Calculated properties

Compound, Space group, Case, Theory, Remark, Calculated bandgap energy [eV], measured
Lu2 N4 Ta1 Zr1, P2/m, -, TASK, -, 0.00, -
cuprite Cu2O, -, -, DD-r²SCANH, -, 1.80, "band gap = 2.17 eV (cubic, 298 K)"
Hf3 Pt1, Pm-3n, at the lattice parameters of Ti3Pt, hybrid DFT (HSE06), -, 0.00, -
Ca1 Cs1 P1, P4/nmm, -, B3LYP, -, 2.76, -
ZrSeTe, C2/m, -, HSE06+D3(BJ), doubtful, 0.20, -
Ca2 Cd1 Co3, R-3m, 120° spin structure, hybrid DFT (HSE06), -, 0.00, -
S2 W1, P-6m2, 1 GPa, DSH, -, 1.70, "S2 W1 (P-6m2): optical gap = 2.01 eV (film, 1 layer, A exciton absorption peak)"
chalcopyrite CdGeAs2, -, "biaxial ε∥ = -0.75%, (110) plane", DFT (PBEsol), -, 0.00, "unstrained CdGeAs2 (chalcopyrite, I-42d): band gap = 0.53 eV (298 K)"
SnAu2H8, P-1, -, DFT (LDA), -, 0.00, -
Fe5 Ga7, I4mm, -, PBEsol+DMFT, -, 0.00, -
Be4 Cd1 S3 Te2, Imm2, shear strain of +3.38% between the [001] and [100] directions, hybrid DFT (HSE06), -, 1.58, -
Ba3 Ni4 O8 Sr1, Imm2, -, hybrid DFT (HSE06), -, 2.94, -